DFT results

Within the Boltzmann equation for a metal (r2SCAN, scaled by Ziman's formula, with PBEsol's spin-orbit correction), rhombohedral Hf2ZrC2 (R-3m, No. 166) is found to have an electrical resistivity due to phonon scattering at 77 K in the Ziman approximation, using r2SCAN with any correction for spin-orbit interaction of 3.72 micro-ohm cm.
pseudobrookite cobalt dititanate was studied in Boltzmann equation in the hybrid HSE06, where its relative coherence contribution to the lattice thermal conductivity at 300 K (BTE, HSE06) equals 8.66 % and its mean phonon Γ/ω (HSE06, 300 K) equals 3.3 %.
Within r2SCANh, antifluorite dimagnesium silicide is found to have a ΔHf of -0.21 eV atom⁻¹. In the lab, Mg2Si (Fm-3m) shows a formation enthalpy of -67 kJ/mol, or -0.23 eV/atom.
Within r2SCAN+rVV10, tetragonal LiZr2Sb3 (P-4m2, No. 115) is found to have a mean atomic volume of 22.8 Å^3/atom.